Calculated properties

Pd4TiHf2P4 (space group Pm, no. 6) (uniaxial [001] strain of -2.25%) was studied in LDA, where its computed energy gap equals 0.00 eV.
SmKTe2 (space group R-3m, no. 166) was studied in PBEsol, where its lattice parameter a equals 4.559 Å, its length of lattice vector c equals 24.09 Å, its volumetric mass density equals 5.109 g/cm³ and its mean nearest-neighbor separation equals 3.226 Å.
SbNSe (space group P21/c) (+2% biaxial strain in the (001) plane) was studied in rev-vdW-DF2, where its me* equals 0.66 m₀.
Co3Ir3Ta2 (space group Pm, no. 6) was studied in r2SCAN (remark: doubtful: the cells may be in different spin or electronic states, so their differences needn't come from the stated change), where its DOS near EF (about ±0.2 eV) equals 0.611 states/eV per atom.
Within PBEsol, IrCoSi4 (space group P4/mmm, no. 123) is found to have a K0 of 186 GPa.
rock-salt YN (uniaxial [001] strain of -0.75%) was studied in PBEsol, where its volume per atom equals 14.2 A^3/atom. When unstrained YN (Fm-3m) is measured, the volume is 14.50 Å³/atom (diffraction).
Within LDA, Al4Pd3CoSr2 (space group P-4m2, no. 115) is found to have a magnetization M of 0.00 Bohr magnetons per atom.
Within SOGGA, Al2Cr (space group Pnma, no. 62) (ferromagnetic (010) planes stacked antiferromagnetically) is found to have a volume per atom of 13.8 A^3/atom.
Within HSE06, GeSb6S10 (space group R-3m, no. 166) (biaxial ε∥ = +3%, (0001) plane) is found to have a computed smallest valence-to-conduction band gap at the same k-point of 0.757 eV.
Within HSE06, NbTaSc2O8 (space group Pnc2, no. 30) is found to have a computed energy gap of 4.49 eV.
Within MACE-MPA-0 (machine-learned potential), Hf3Sr4O10 (space group I4/mmm, no. 139) is found to have an enthalpy of formation of -3.45 eV/atom.
Within HSE06, Co4Hf3Ge4 (space group Immm, no. 71) is found to have a computed energy gap of 0.00 eV.
Within WC, K2SeF2Cl4 (space group I4/mmm) is found to have a computed energy gap of 2.62 eV.
Within r2SCAN, AlTlCs2Cl6 (space group P4/mmm, no. 123) is found to have a volumetric mass density of 3.624 g/cm³, a mean nearest-neighbor separation of 2.763 Å, a lattice parameter a of 5.557 Å, a length of lattice vector c of 10.53 Å and a mean Al-site bond distance (CN = 6) of 2.559 Å.
Within r2SCAN+D3(BJ), Te3Bi4 (space group R-3m, no. 166) is found to have an enthalpy of formation of -0.19 eV/atom.
Within SevenNet-0 (machine-learned potential), In3PtZr4 (space group P4/mmm, no. 123) (remark: without LO-TO splitting) is found to have a highest-frequency Γ mode without LO–TO splitting of 180 1/cm.
GaAlPd2Mg6 (space group Pmm2, no. 25) (uniaxial [010] strain of -1%) was studied in HSE06, where its computed energy gap equals 0.00 eV.
Within vdW-DF-C09, Al5Co2Ti (space group I4/mmm, no. 139) is found to have a DOS near EF (about ±0.2 eV) of 0.537 states/eV per atom.
InMgTiCl6 (space group P312) was studied in vdW-DF-C09, where its magnetization M equals 0.11 Bohr magnetons per atom.
K2ZnCoH6 (space group P-3m1) was studied in MACE-MPA-0 (machine-learned potential), where its softest optical mode frequency at q = 0 (negative if unstable) equals 89.35 1/cm.
C7H5NTe5 (space group P-1, no. 2) was studied in r2SCAN+D4 (remark: doubtful: the gap is so narrow that the bands may be inverted), where its reciprocal of the direction-averaged inverse hole effective mass equals 0.818 m₀.
Within HSE06, CoMnV6 (space group Cmmm, no. 65) (biaxial ε∥ = +0.75%, (010) plane) is found to have a computed energy gap of 0.00 eV.
Within PET-OMat-S (machine-learned potential), InAl7As7Sb (space group Cm) is found to have an enthalpy of formation of -0.40 eV/atom.
HgNiC6N6 (space group Fm-3m, no. 225) (lattice fixed to that of NiZnC6N6) was studied in PBEsol, where its C11 equals 166.2 GPa, its C12 equals 69.98 GPa and its C44 equals -10.08 GPa.
Within r2SCAN, GeSi4C2 (space group R3m, no. 160) (biaxial ε∥ = +0.5%, (0001) plane) is found to have a lattice parameter a of 3.399 Å, a length of lattice vector c of 60.81 Å, a volumetric mass density of 3.423 g/cm³, a mean nearest-neighbor separation of 1.992 Å, a shortest center-to-vertex distance in the Ge coordination polyhedron of 2.060 Å and a maximum first-shell bond length around germanium of 2.425 Å.
Al2SSe2 (space group I41md) (at 2 GPa) was studied in r2SCAN, where its optical transition energy (median) equals 6.810 eV.
Within r2SCAN, NiTaF6 (space group Fm-3m) is found to have a magnetization M of 0.26 Bohr magnetons per atom.
orthorhombic AgCNS (space group Pnnm, no. 58) (+3% (001) biaxial strain, out-of-plane dimension fixed) was studied in PBEsol, where its computed smallest valence-to-conduction band gap at the same k-point equals 2.084 eV.
Pd3Sc2Y (space group P4/mmm, no. 123) (biaxial ε∥ = -1.6%, (001) plane) was studied in r2SCAN, where its DOS near EF (about ±0.2 eV) equals 0.603 states/eV per atom and its mean biaxial stress (tension positive) equals -3.152 GPa.
Within r2SCAN, SnCr8 (space group I4/mmm, no. 139) (lattice fixed to that of Fe8Sn) is found to have a DOS near EF (about ±0.2 eV) of 1.188 states/eV per atom.
Within WC, SnHgMg2Se4 (space group Pmm2, no. 25) is found to have a DOS near EF (about ±0.2 eV) of 0.157 states/eV per atom.
Ca2ScAg4Ge3 (space group P-4m2) (on the lattice of Ca2ScPd4Ge3) was studied in SCAN, where its DOS near EF (about ±0.2 eV) equals 0.384 states/eV per atom.